According to DFT (PBEsol), cubic Cs2KIrO6 (space group #225) has a computed minimum direct band gap of 0.509 eV. At the HSE03 level, orthorhombic BaSrPbF6 (space group #44) shows a computed minimum direct band gap of 6.513 eV. At the PBE0 level, cubic Mg2FeH6 (dimagnesium iron hexahydride) (space group #225) ([110]–[001] shear strain: +4.5%) shows a computed minimum direct band gap of 4.641 eV. Experimentally, Al0.5In0.5N (alloy, wurtzite, P63mc) has an optical gap of 2.56 eV (film, sputtered on sapphire, degenerate n-type 10^20-10^21 cm-3, Burstein-Moss shifted). According to r2SCAN meta-GGA, tetragonal InAlN2 (space group #115) (pressure: 2 GPa) has a computed minimum direct band gap of 1.613 eV. According to HSE06 hybrid DFT, triclinic Au5InS4 (space group #2) (using the Au5BiS4 cell parameters) has a computed minimum direct band gap of 0.923 eV. According to HSE06@PBE, hexagonal BaSrO2 (space group #187) has a computed minimum direct band gap of 4.478 eV. At the HSE06 hybrid DFT level, rhombohedral ZnInPSe (space group #160) shows a computed minimum direct band gap of 1.722 eV and a m_h* (harmonic average over directions) of 0.238 m_0. According to r²SCANh, trigonal In4Ga2P5As (space group #156) (ε_[1-100] = +3%, uniaxial) has a computed minimum direct band gap of 0.846 eV. At the r2SCAN meta-GGA level, tetragonal Sr3Y2Cu2O5Se2 (space group #139) shows a computed minimum direct band gap of 1.636 eV. According to HSE06 hybrid DFT, Bi2Si3O9 (space group P63/m) (-0.75% biaxial strain in the (10-10) plane) has a computed minimum direct band gap of 5.017 eV. In experiments on PbCl2 (Pnma), the band gap is 4.86 eV (probably a direct gap, at an unstated temperature, from optical spectra, on microcrystals embedded in NaCl). According to GLLB-SC, orthorhombic plumbous chloride has a computed minimum direct band gap of 6.471 eV. At the B3PW91 level, monoclinic BaCaSr2Zn2Bi4 (space group #8) shows a computed minimum direct band gap of 0.531 eV. When unstrained Si3N4 (γ, spinel, Fd-3m) is measured, the band gap is 5.05 eV. At the HSE06@PBE level, beta-trisilicon tetranitride (ε_[0001] = -2.4%, uniaxial) shows a computed minimum direct band gap of 6.382 eV. As measured, unstrained BaMoO4 (scheelite, I41/a) has an optical gap of 4.5 eV (powder, ball-milled 5 h at 500 rpm, crystallite size 24 nm, UV-Vis absorption). At the B3PW91 level, scheelite-type BaMoO4 (space group I41/a) (+1.5% biaxial strain in the (001) plane) shows a computed minimum direct band gap of 5.981 eV. According to HSE06 hybrid DFT, monoclinic RhSnTe (space group #14) (-1.5% (010) biaxial strain) has a computed minimum direct band gap of 0.672 eV, an elastic strain energy of 7.164 meV atom⁻¹ and a mean in-plane stress (negative in compression) of -3.424 GPa. At the SCAN0 level, orthorhombic Rb2CuAgHfTe4 (space group #21) shows a computed minimum direct band gap of 3.273 eV. According to r²SCAN+rVV10, orthorhombic KNaTa2O6 (space group #38) has a computed minimum direct band gap of 2.842 eV. As measured, ZnSe (F-43m) has a band gap of 2.82 eV (zincblende, direct). According to r²SCAN+D3(BJ), sphalerite zinc monoselenide has a computed minimum direct band gap of 1.799 eV. According to r²SCANh, Ca2LaNbO6 (space group C2/m) has a computed minimum direct band gap of 4.589 eV. Experimentally, unstrained CuAlSe2 (chalcopyrite, I-42d) has a band gap of 2.65 eV (110 K, direct). According to r2SCAN meta-GGA, chalcopyrite copper aluminum selenide (+3% biaxial (100) strain at constant perpendicular cell length) has a computed minimum direct band gap of 1.216 eV. As measured, unstrained CuInTe2 (I-42d) has a band gap of 0.96 eV (approximate). According to r²SCAN0, chalcopyrite copper indium ditelluride (ε_[001] = -0.75%, uniaxial) has a computed minimum direct band gap of 1.863 eV. According to GW (G₀W₀@r²SCAN), monoclinic GeS2 (germanium disulphide) (space group #14) (using the SiS2 cell parameters) has a computed minimum direct band gap of 3.812 eV. According to rev-vdW-DF2, monoclinic H2VO3 (space group #15) (alternating spin-up and spin-down (001) planes) has a computed minimum direct band gap of 0.559 eV. At the HSE06 hybrid DFT level, Sn3HfO8 (space group C222) shows a computed minimum direct band gap of 4.340 eV, an isotropic shear modulus μ (Hill approximation) of 54.45 GPa, an isotropic Young's modulus in the Voigt–Reuss–Hill (VRH) scheme of 148.2 GPa, a ν (Hill average) of 0.361, a longitudinal acoustic velocity (polycrystalline average) of 6.115 km s⁻¹ and a polycrystalline shear wave velocity of 2.852 km s⁻¹.